layered LiCoO2 [R-3m], +2.4% uniaxial strain along [1-100]
functional: PET-MAD-S 1.6+D3(BJ) (machine-learned potential)
volume: 8.0 Å³ per atom
expt.: unstrained LiCoO2 (R-3m): volume = 8.04 Å³/atom (298 K, diffraction)

V2GeSi3 [Amm2, No. 38]
functional: r²SCAN
volume: 13.0 Å³ per atom

TiZr2 [P6/mmm, No. 191]
functional: GGA-PBEsol
volume: 20.0 Å³ per atom

Nb4CuIn [I422]
functional: SCAN+rVV10
volume: 17.6 Å³ per atom

K4H2O2BrCl [Pm, No. 6]
functional: GGA-PBEsol
calculated smallest direct gap: 3.692 eV

GeSH2 [Cm, No. 8]
functional: rev-vdW-DF2
volume: 19.6 Å³ per atom

Nb6Mo [C2/m, No. 12]
functional: GGA-PBEsol
lowest optical phonon at the zone centre (negative if imaginary): 100.1 cm⁻¹

HfTaAg [P4/nmm, No. 129]
functional: TM
volume: 18.5 Å³ per atom

TaIrGe [P-62m, No. 189]
functional: GGA-PBEsol
density of states within about 0.2 eV of the Fermi level: 0.808 states/eV per atom
shear modulus (Hill average): 86.96 GPa
Young's modulus (Hill average): 234.1 GPa
elastic constant C11: 373.7 GPa
elastic constant C12: 196.0 GPa
elastic constant C13: 205.2 GPa

Al2PBi [I-42d, No. 122]
functional: GGA-PBEsol
formation energy: -0.19 eV per atom

SrPdCu2 [R-3m, No. 166], using the SrAgCu2 cell parameters
functional: WC
calculated band gap: 0.00 eV

Ba2MgO3 [P-3m1, No. 164]
functional: r²SCAN
formation energy: -2.57 eV per atom

LaPtGa [P63/mmc, No. 194]
functional: r²SCAN
formation energy: -1.10 eV per atom

SrNa2SiSSe3 [Cm, No. 8]
functional: r²SCAN
volume: 24.6 Å³ per atom

magnesium aluminate spinel, biaxially strained by -1% in the (110) plane
functional: PET-OMAD-S (machine-learned potential)
mean lattice thermal conductivity at 300 K: 33.04 W/(m K)
mean lattice thermal conductivity at 300 K with a single isotope of each element: 33.46 W/(m K)
expt.: unstrained MgAl2O4 (spinel, Fd-3m): thermal conductivity = 14.6 W/(m K) (300 K)

Ca2AuAs [R3m, No. 160]
functional: MACE-MPA-0 (machine-learned potential)
lowest optical phonon at the zone centre (negative if imaginary): 53.99 cm⁻¹

TiZr5C3 [R3, No. 146]
functional: SG4
density of states within about 0.2 eV of the Fermi level: 0.702 states/eV per atom

Ba2TiS2Te2 [I4/mmm, No. 139]
functional: PET-OMat-S (machine-learned potential)
remark: without LO-TO splitting
highest zone-center phonon: 237 cm⁻¹

GaAl5SbAs5 [P3m1, No. 156], biaxially strained by -4.5% in the (0001) plane
functional: TPSSh
calculated band gap: 0.50 eV

Pr2Sn2O5S2 [I4/mmm], on the lattice of Pr2Ti2O5S2
functional: GGA-PBEsol
density of states within about 0.4 eV of the Fermi level: 1.091 states/eV per atom
spin polarisation near the Fermi level: 96.64 %
largest spin moment on one atom: 1.843 μB

LaBiO2Se [P21/m]
functional: MN12-L
calculated smallest direct gap: 2.453 eV

Ta2NiAl3 [P63/mmc, No. 194]
functional: LDA
calculated band gap: 0.00 eV

Mn4Al3Ge [P4/mmm]
functional: GGA-PBEsol
bulk modulus: 172 GPa

CdSnS2 [Amm2]
functional: r2SCAN-L
calculated band gap: 0.00 eV

Zr2InAlC [P4/mmm]
functional: vdW-DF-cx
remark: doubtful: it includes the strain energy of another functional's geometry
formation energy: -0.39 eV per atom

Mo3WSe12 [P-1, No. 2]
functional: LDA
density of states within about 0.4 eV of the Fermi level: 0.470 states/eV per atom

YPdCu2 [Fm-3m, No. 225]
functional: SCAN+rVV10
volume: 16.1 Å³ per atom

NaCP [Cc]
functional: r²SCAN
mean distance from the Na site to its 3 nearest neighbours: 2.663 Å

Mg2Zn5Se7 [R3m, No. 160]
functional: GGA-PBEsol
elastic Debye temperature: 255.2 K

Fe2CoNiPd4P4 [I-42m, No. 121]
functional: PET-OMat-S (machine-learned potential)
transverse speed of sound in a polycrystal: 2.591 km/s
elastic Debye temperature: 371.6 K

CsRbCd2Bi2 [P4mm, No. 99]
functional: GGA-PBEsol
bulk modulus: 18 GPa

SnSeTe [P-3m1]
functional: v2-sregTM
calculated band gap: 0.00 eV